Calculated properties

rock-salt RbCl, external pressure of 4.5 GPa; r2SCAN; atomic volume 30.4 A^3/atom; vs measured: RbCl (Fm-3m) at ambient pressure: volume 35.63 Å³/atom (diffraction)